Computed values

According to DFT (PBEsol), Ga3AlAs4 (Pmm2) has a CBM effective mass of 0.05 m0.

According to revPBE, MnSe (P63/mmc) (at 16 GPa) (remark: not the ground state) has a cell volume per atom of 14.3 Å^3/atom. Experimentally, MnSe (P63mc) at ambient pressure has a volume of 24.70 Å³/atom (diffraction).

At the DFT (r2SCAN) level, GeSi<sub>11</sub> (Cm, monoclinic) ((001) in-plane biaxial strain of -1.6%) shows a cell volume per atom of 19.9 Å^3/atom.

At the PET-OMat-S+D3(BJ) (machine-learned potential) level, TaVO5 (I4mm) (at 6 GPa) shows a cell volume per atom of 16.6 Å^3/atom. In experiments on TaVO5 (Pnma) at ambient pressure, the volume is 16.19 Å³/atom (diffraction).